{"formula": "tetragonal Ba3ZnAs2O", "sg": "P4/mmm, no. 123", "case": "under 1 GPa", "xc": "DFT-PBEsol", "calculated Eg (direct) [eV]": 0.248}
{"formula": "TiSn4S4Se6", "sg": "P3m1", "xc": "r²SCAN+D3(BJ)", "mass per unit volume [g/cm3]": 5.152, "average nearest-neighbour interatomic distance [Å]": 2.617, "a-axis lattice constant [Å]": 3.715, "mean distance d_avg of the 6 nearest atoms from the Ti site [Å]": 2.541}
{"formula": "Ca2WInO6", "sg": "Fm-3m", "xc": "PET-OMat-S (machine-learned potential)", "mean atomic volume [Å³/atom]": 13.6}
{"formula": "Nb3Ru", "sg": "Pm-3n", "case": "+0.5% uniaxial strain along [111]", "xc": "DFT-PBEsol", "mean atomic volume [Å³/atom]": 16.6}
{"formula": "tetragonal K2SnBr6", "sg": "I4/m, no. 87", "case": "cell parameters taken from K2GeBr6", "xc": "DFT (r2SCAN)", "remark": "doubtful", "mh* (harmonic average over directions) [m_0]": 1.386}
{"formula": "tetragonal TiCoPtAl", "sg": "I-4m2, no. 119", "xc": "DFT (r2SCAN)", "mean atomic volume [Å³/atom]": 13.6}
{"formula": "monoclinic Mg2PbSnS4", "sg": "P2/m, no. 10", "xc": "DFT-PBEsol", "remark": "doubtful", "me* [m_0]": 0.30}
{"formula": "trigonal Pd2ScTe3", "sg": "P-3m1, no. 164", "xc": "hybrid DFT (HSE06)", "formation energy from the elements [eV per atom]": -0.70}
{"formula": "CoNi3SiGe", "sg": "P-6m2", "xc": "DFT-PBEsol", "mean atomic volume [Å³/atom]": 11.0}
{"formula": "trigonal ScGaAl2O6", "sg": "P-3m1, no. 164", "xc": "DFT (LDA)", "remark": "doubtful", "mh* (harmonic average over directions) [m_0]": 0.901}
{"formula": "triclinic C8H6N2O2Te4", "sg": "P-1, no. 2", "case": "-1.5% biaxial strain parallel to (010)", "xc": "r²SCAN-L", "mean density of states in a window of roughly ±0.4 eV centred on EF [states/eV per atom]": 0.094}
{"formula": "monoclinic NbZrCoSi2", "sg": "C2/m, no. 12", "xc": "DFT-PBEsol", "formation energy from the elements [eV per atom]": -0.87}
{"formula": "Ru2CoPt4Ti", "sg": "P4/mmm", "xc": "DFT-PBEsol", "remark": "not the ground state", "frequency of the lowest Γ-point optical mode (negative values denote imaginary frequencies) [cm-1]": 89.27}
{"formula": "orthorhombic MgCd3S3Se", "sg": "Pmmm, no. 47", "case": "+1.5% biaxial strain parallel to (100)", "xc": "DFT-PBEsol", "mean density of states in a window of roughly ±0.2 eV centred on EF [states/eV per atom]": 0.067, "energy difference ΔE with respect to the unstrained lattice [meV atom⁻¹]": 3.455, "mean in-plane stress (negative in compression) [GPa]": 1.988}
{"formula": "C8H18As2O4", "sg": "C2/m", "case": "at 4 GPa", "xc": "HSE06+D3", "calculated Eg (direct) [eV]": 5.408}
{"formula": "Cs4Na4Tl4BiSb3", "sg": "R3m", "xc": "PET-OMat-S (machine-learned potential)", "formation energy from the elements [eV per atom]": -0.32}
{"formula": "tetragonal V3Ru2", "sg": "P4/mmm, no. 123", "xc": "DFT-PBEsol", "mean density of states in a window of roughly ±0.2 eV centred on EF [states/eV per atom]": 1.121}
{"formula": "hexagonal SrPtPb", "sg": "P-6m2, no. 187", "xc": "SCAN+rVV10", "remark": "doubtful: it includes the strain energy of another functional's geometry", "formation energy from the elements [eV per atom]": -0.77}
{"formula": "CoNi3Cu4", "sg": "P-4m2", "xc": "DFT (r2SCAN)", "formation energy from the elements [eV per atom]": 0.08}
{"formula": "hexagonal Ti2ZrC", "sg": "P6_3/mmc, no. 194", "xc": "DFT-PBEsol", "remark": "without LO-TO splitting", "highest optical phonon frequency at Γ [cm-1]": 639}
{"formula": "rhombohedral KAuC2N2", "sg": "R-3m, no. 166", "xc": "PET-OMAD-S (machine-learned potential)", "frequency of the lowest Γ-point optical mode (negative values denote imaginary frequencies) [cm-1]": 59.40}
{"formula": "Ni8CuRhAl10", "sg": "I4/mmm", "case": "+4.5% biaxial strain in the (001) plane, other dimensions held", "xc": "DFT (r2SCAN)", "average nearest-neighbour interatomic distance [Å]": 2.558, "minimum first-shell coordination distance d_min of Ni [Å]": 2.547, "first-shell Ni bond distance (max.) [Å]": 2.569}
{"formula": "tetragonal MnCo2InN", "sg": "P4/mmm, no. 123", "case": "uniaxial [001] strain of +0.8%", "xc": "DFT-PBEsol", "mean density of states in a window of roughly ±0.2 eV centred on EF [states/eV per atom]": 0.995, "spin polarization P close to the Fermi level [%]": -15.16, "largest on-site spin moment [μB]": 2.311, "magnetocrystalline anisotropy K per atom (K > 0 for an easy axis) [meV atom⁻¹]": -0.080, "Ku [MJ/m³]": -1.145, "atomic orbital magnetic moment (most magnetic element) [μB]": 0.019}
{"formula": "monoclinic Pd8Sn2Bi", "sg": "C2/m, no. 12", "case": "uniaxial [100] strain of +1.6%", "xc": "DFT (r2SCAN)", "mean atomic volume [Å³/atom]": 17.1}
{"formula": "Pd5Mg", "sg": "C2/m", "xc": "DFT (r2SCAN)", "mean density of states in a window of roughly ±0.2 eV centred on EF [states/eV per atom]": 1.154}
{"formula": "tetragonal LuScCu2O2Se2", "sg": "P4mm, no. 99", "case": "uniaxial strain ∥ [110]: -4.5%, transverse dimensions constant", "xc": "DFT (r2SCAN)", "me* [m_0]": 1.07}
{"formula": "triclinic tetrathiafulvalene (C6H4S4)", "case": "under 4 GPa", "lab value": "C6H4S4 (P-1) at ambient pressure: volume = 14.46 Å³/atom (100 K, diffraction)", "xc": "HSE06+D3(BJ)", "mean atomic volume [Å³/atom]": 11.6}
{"formula": "MnGeI4", "sg": "C2/m", "xc": "rVV10", "remark": "without LO-TO splitting", "highest optical phonon frequency at Γ [cm-1]": 166}
{"formula": "trigonal Pb3SeTe2", "sg": "P-3m1, no. 164", "xc": "BLYP", "calculated E_gap [eV]": 0.94}
{"formula": "orthorhombic BaP2O4H4", "sg": "Ccce, no. 68", "case": "uniaxial strain ∥ [001]: +1%, transverse dimensions constant", "xc": "GW (G₀W₀@PBEsol)", "calculated Eg (direct) [eV]": 7.692}
{"formula": "tetragonal CrOF2", "sg": "P4/mmm, no. 123", "xc": "MACE-MPA-0 (machine-learned potential)", "remark": "not the ground state", "isotropic shear modulus μ (Hill approximation) [GPa]": 69.73, "Young's modulus (Voigt–Reuss–Hill average) [GPa]": 162.3, "second-order elastic constant C11 [GPa]": 239.4, "second-order elastic constant C12 [GPa]": 28.41, "second-order elastic constant C13 [GPa]": -18.35, "second-order elastic constant C33 [GPa]": 262.7}
{"formula": "monoclinic Ti2Cr6C4AsP3", "sg": "Cm, no. 8", "case": "cell parameters taken from Ti2V6C4AsP3", "xc": "HSE12s", "magnetization M [μ_B/atom]": 0.97}